DFT results

compound & space group & case & functional & volume per atom [Å³/atom] & measured \\
\hline
CsPbBr$_{3}$ & R$\bar{3}$c, rhombohedral & ε$_{biax}$ = -3% in the (0001) plane & MACE-MPA-0+D3(BJ) (machine-learned potential) & 40.1 & unstrained CsPbBr3 (Pnma): volume 39.83 Å³/atom (diffraction) \\
CsAsF$_{6}$ & R$\bar{3}$m, rhombohedral & - & PET-OMAD-S+D3(BJ) (machine-learned potential) & 17.3 & - \\